Computed values

With HSE06@PBE, we obtain for trigonal Al2GaP2As (P3m1, trigonal) a calculated electronic band gap of 2.13 eV.
With PBEsol, we obtain for the (110) surface of WSnS2Te2 (Imm2) (10.7 Å film) an electron affinity of 4.81 eV.
Calculations on a tin atom occupying a germanium lattice site (SnGe) in chalcopyrite CdGeAs2 (1-in-8 replacement) with HSE06@PBE (remark: doubtful: a single step from semilocal orbitals may not be sound here) yield a calculated HOMO-LUMO gap of 0.162 eV.
Calculations on the (100) surface of RuNi2Si6 (I4/mmm) (3.9 Å film) with PBEsol (remark: doubtful: it includes the strain energy of another functional's geometry) yield a surface energy σ of 1.60 J/m².
Calculations on the (10-10) surface of hexagonal KSnAs (P63mc, hexagonal) (film thickness 14.2 Å) with revTPSS (remark: doubtful: it includes the strain energy of another functional's geometry) yield a surface energy σ of 0.58 J/m².
Calculations on rhombohedral Ge3Si (R3m, rhombohedral) with GFN1-xTB (tight binding) yield a calculated largest spacing between adjacent energy levels near the Fermi level of 0.209 eV and a calculated HOMO-LUMO gap of 0.209 eV.
Calculations on the (100) surface of SnGeO4 (Cmmm) (13.1 Å film) with PET-OMAD-S (machine-learned potential) yield a surface energy σ of 1.15 J/m².
With PBEsol, we obtain for the (001) surface of beta-tin Si (film thickness 4.6 Å) a mean nearest-neighbour (NN) spacing of 2.409 Å, a film thickness (nucleus to nucleus) of 2.888 Å and a shortest interatomic contact of 2.381 Å.
Calculations on the (001) surface of orthorhombic V2WGe6 (C222, orthorhombic) (film thickness 19.9 Å) with PBE yield a work function φ of 4.35 eV.
Calculations on a sheet of monoclinic SnGeSSe (Pm, monoclinic) (1 monolayer) with GLLB-SC yield a calculated electronic band gap of 1.92 eV.
With PBEsol, we obtain for the (110) surface of fcc LaH3 (film thickness 9.7 Å) a film thickness (nucleus to nucleus) of 8.084 Å and a shortest interatomic contact of 2.168 Å.
With PBEsol, we obtain for Zr2N (P42/mnm) an average volume per atom of 15.7 A^3/atom.
With PBEsol, we obtain for a (10-10) film of ZnSe (about 14 Å thick, with Te for the outermost Se) an IP of 4.88 eV.
Calculations on the (010) surface of orthorhombic In3AsSb2 (Imm2, orthorhombic) (film thickness 20.7 Å) with PBE yield a mean nearest-neighbour (NN) spacing of 2.746 Å, a film thickness (nucleus to nucleus) of 18.90 Å and a shortest interatomic contact of 2.654 Å.
Calculations on the (010) surface of monoclinic Ge2BiSbTe5 (Cm, monoclinic) (film thickness 6.2 Å) with PBEsol yield an IP of 4.68 eV.
With PBEsol, we obtain for a neutral interstitial copper atom (Cu_i) in rhombohedral ZnSiN2 (R3m, rhombohedral) (28 atoms per supercell) a calculated largest spacing between adjacent energy levels near the Fermi level of 0.440 eV and a calculated HOMO-LUMO gap of 0.000 eV.
Calculations on orthorhombic Pb6CdHgSe2Te6 (Imm2, orthorhombic) with PET-OMat-S (machine-learned potential) yield an aggregate shear-wave velocity V_S of 1.291 km s⁻¹ and a Debye temperature Θ_D from the average sound velocity of 131.1 K.
Calculations on the (010) surface of orthorhombic CoNiCu (Imm2, orthorhombic) (film thickness 9.0 Å) with PBE yield a work function φ of 4.76 eV.
Calculations on the (010) surface of NbW (Cmmm) (6.8 Å film) with PBEsol (remark: doubtful) yield an electronic DOS in a window of about ±0.2 eV centered on the Fermi energy of 0.950 states/eV per atom.
In experiments on bulk YTaO4 (C2/c), the optical gap is 5.0 eV (single crystal, absorption edge from Tauc plots of polarized transmittance). Calculations on the (010) surface of M'-YTaO4 (P2/c) (16.3 Å film) with HSE06@PBE yield a calculated direct band gap of 6.179 eV.
Calculations on the (11-20) surface of CuPt-ordered InGaP2 (film thickness 4.1 Å) with PBE yield an IP of 5.53 eV.
Calculations on Si substituting for Bi in a sheet of BiSbTe3 (25% Si) with PBEsol yield a work function φ of 4.99 eV.
Calculations on a sheet of Sn4MgCd3O8 with PBEsol (remark: doubtful) yield an electron affinity of 3.55 eV.
With PET-OMat-S (machine-learned potential), we obtain for monoclinic Ga3AlAs2PSb (Pm, monoclinic) an average volume per atom of 24.4 A^3/atom.